Computed values

tetragonal Fe$_4$IrRhSi$_2$ in P-4m2, No. 115 by PET-OMat-S (machine-learned potential) -> heat of formation -0.4 eV/atom
cubic CaHfPb$_2$O$_6$ in F-43m, No. 216 by BEEF-vdW (remark: doubtful: it includes the strain energy of another functional's geometry) -> heat of formation -2.1 eV/atom
trigonal KRhAu$_3$C$_6$N$_6$ in P312, No. 149 by HSEsol -> net magnetic moment μ 0.1 μB/atom
orthorhombic Ag$_2$HgSnSe$_4$ in Pmn2$_1$, No. 31, +2% [001] uniaxial strain by hybrid DFT (HSE06) -> calculated energy gap 0.4 eV
orthorhombic HgBe$_2$SeTe$_2$ in C222, No. 21 by DFT (r2SCAN) -> N(E) within ~0.2 eV of E$_F$ 0.018 states/eV per atom
hexagonal GeSc$_2$HfO$_6$ in P-6m2, No. 187 by r²SCAN+rVV10 (remark: doubtful: it includes the strain energy of another functional's geometry) -> heat of formation -3.0 eV/atom
tetragonal Hf$_2$VAl in P4/mmm, No. 123 by TASK (remark: doubtful: the cells may be in different spin or electronic states, so their differences needn't come from the stated change) -> N(E) within ~0.2 eV of E$_F$ 0.362 states/eV per atom, average Fermi velocity 4.283 10⁵ m/s
C6H10N2O4 in Ibam, at 4.5 GPa by rVV10 -> mean atomic volume 7 A^3/atom; vs lab value: C6H10N2O4 (Ibam) at ambient pressure: volume = 8.17 Å³/atom (293 K, diffraction)
rhombohedral Co$_3$Al$_2$ in R-3m, No. 166, -1.6% [0001] uniaxial strain by DFT (PBEsol) -> N(E) within ~0.2 eV of E$_F$ 1.100 states/eV per atom, spin polarization near E$_F$ -66.72 %, largest atomic spin magnetic moment 0.869 μ_B, E(ε) − E(0) 2.835 meV atom⁻¹, uniaxial normal stress (compression negative) -4.522 GPa
orthorhombic K$_2$Au$_2$SnTe$_4$ in C222, No. 21 by hybrid DFT (HSE06) -> mean atomic volume 34 A^3/atom
cubic HfScIr$_2$ in Pm-3m, No. 221 by MS-B86bl (remark: doubtful: it includes the strain energy of another functional's geometry) -> heat of formation -1.0 eV/atom
cubic LuCu$_6$N$_8$ in Fm-3m, No. 225 by SevenNet-l3i5 (machine-learned potential) -> incompressibility 139 GPa
rhombohedral CsLaIn$_2$Cl$_6$ in R3, No. 146 by MACE-MPA-0 (machine-learned potential) -> softest optical mode frequency at q = 0 (negative if unstable) 31.63 cm^-1
Ga4Al3N2As5 in R3m by PET-OMAD-S (machine-learned potential) -> softest optical mode frequency at q = 0 (negative if unstable) 35.19 cm^-1
PbZn3S4 in R3m by DFT (r2SCAN) -> heat of formation -0.8 eV/atom
cubic MgV$_2$S$_4$ in Fd-3m, No. 227, ↑↑↓↓ by DFT (PBEsol) -> net magnetic moment μ 0.0 μB/atom
rhombohedral As$_2$SeTe$_2$ in R-3m, No. 166 by OFR2 -> m$_e$* 0.10 mₑ
tetragonal MnIrCoAl in P4/nmm, No. 129 by DFT (PBEsol) -> longitudinal sound speed in the polycrystalline material 5.659 km/s, aggregate shear-wave velocity V$_S$ 2.967 km/s, elastic Debye temperature θ$_D$ 425.9 K
Ba2SeH2 in I4/mmm, -0.8% uniaxial strain along [100] by DFT (r2SCAN) -> m$_e$* 0.50 mₑ
Ag2Ge4O9 in Pca21 by DFT (PBEsol) -> incompressibility 87 GPa
VAu6Cu in P4/mmm by WC -> calculated energy gap 0.0 eV
monoclinic TaVSi$_6$C$_8$ in Pm, No. 6, -1.5% [100] uniaxial strain by DFT (r2SCAN) -> N(E) within ~0.4 eV of E$_F$ 0.192 states/eV per atom, spin polarization near E$_F$ 4.73 %, largest atomic spin magnetic moment 0.778 μ_B, E(ε) − E(0) 3.313 meV atom⁻¹, uniaxial normal stress (compression negative) -6.380 GPa
monoclinic AgZnGaSe$_3$ in Cm, No. 8, +1% [010] uniaxial strain by hybrid DFT (HSE06) -> a-axis lattice constant 13.60 angstrom, b-axis lattice constant 4.068 angstrom, unit-cell edge length c 5.917 angstrom, density ρ 5.401 g cm⁻³, ⟨d$_{NN}$⟩ 2.453 angstrom, distance from selenium to the closest atom in its first coordination shell 2.364 angstrom
rhombohedral Ca$_4$PdSe$_6$ in R-3c, No. 167 by DFT (PBEsol) -> C$_{33}$ 72.41 GPa, C$_{44}$ 7.72 GPa, longitudinal sound speed in the polycrystalline material 3.463 km/s
GaAl3P3Bi in R3m by DFT (PBEsol) -> incompressibility 71 GPa
Cs$_2$AgBiCl$_6$ double perovskite by DFT (PBEsol) -> m$_e$* 0.37 mₑ
trigonal NbMo$_2$SiC$_4$ in P3m1, No. 156, ordered, space group P3m1, 30% unlike pairs by DFT (PBEsol) -> mean atomic volume 12 A^3/atom
tetragonal Lu$_2$NBi in P4/nmm, No. 129 by DFT (PBEsol) -> VRH shear modulus G 24.99 GPa, VRH-averaged elastic modulus E 68.05 GPa, C$_{11}$ 129.9 GPa, C$_{12}$ 126.2 GPa, C$_{13}$ 26.17 GPa, C$_{33}$ 139.4 GPa
monoclinic Ta$_2$MoS$_5$Se in Cm, No. 8 by rVV10 -> mean atomic volume 20 A^3/atom
monoclinic C$_6$H$_4$ClNO in P2$_1$, No. 4, (100) plane strained biaxially by -2% by mTASK (remark: doubtful) -> orientationally averaged effective hole mass (harmonic average) 3.494 mₑ
Al4BN4As in R3m by hybrid DFT (HSE06) (remark: doubtful: it includes the strain energy of another functional's geometry) -> heat of formation -0.9 eV/atom
orthorhombic NbWIrCu in Pmm2, No. 25 by DFT (PBEsol) -> aggregate shear-wave velocity V$_S$ 2.344 km/s, elastic Debye temperature θ$_D$ 321.4 K